DFT results

[rVV10] WTi2Se6 (C2/m): mean atomic volume = 22.0 Å^3/atom
[SevenNet-l3i5 (machine-learned potential)] LiZnB₂ (#187), at 2 GPa: mean atomic volume = 10.0 Å^3/atom
[DFT (r2SCAN)] ZrSnGe4Si2O16 (Cm), -2.4% uniaxial strain along [001]: mean atomic volume = 9.6 Å^3/atom
[PET-OMat-S (machine-learned potential)] LaBi₂FeO₆ (#146): mean atomic volume = 15.4 Å^3/atom
[DFT (r2SCAN)] TiNbN2 (R-3m): mean atomic volume = 10.1 Å^3/atom
[SCAN] B6O (R-3m), -1.5% uniaxial strain along [0001]: mean atomic volume = 7.2 Å^3/atom [experiment: unstrained B6O (R-3m): volume 7.34 Å³/atom (diffraction)]
[DFT (PBEsol)] Pb₂SeTe (#115): mean atomic volume = 42.4 Å^3/atom
[PBE+U] ZrTaF₆ (#225): mean atomic volume = 18.1 Å^3/atom
[DFT (PBE)] HgSiBi₂ (#156), at 4.5 GPa: mean atomic volume = 32.5 Å^3/atom
[DFT (r2SCAN)] SnSiO₄ (#65): mean atomic volume = 9.9 Å^3/atom
[r²SCAN+D4] InAlSb₂ (#156): mean atomic volume = 31.9 Å^3/atom
[DFT (PBEsol)] GeSi₇ (#8), +3.6% biaxial strain in the (001) plane: mean atomic volume = 21.4 Å^3/atom